DFT results

A Sc-for-Zr substitution in BaZrO3 (barium zirconium oxide) [Imma, no. 74] (substituted fraction x = 1/8) was studied in LDA (remark: doubtful: it includes the strain energy of another functional's geometry), where its ΔE_sub equals 2.43 eV.

intermetallic AgAu7CuSn2 [Cm, no. 8] was studied in HSEsol, where its atomic volume equals 18.1 Å³/atom.

A neutral Sb vacancy in SrSbO2Cl [Cmcm, no. 63] (calculated in a cell of 30 atoms) was studied in LAK, where its total spin magnetic moment of the cell equals 1 Bohr magnetons and its largest on-site spin moment equals 0.138 Bohr magnetons.

When NaLiCO3 (P1) is measured, the volume is 10.78 Å³/atom (295 K, diffraction). NaLiCO3 [P63/mmc] was studied in SevenNet-l3i5+D3(BJ) (machine-learned potential), where its atomic volume equals 11.9 Å³/atom.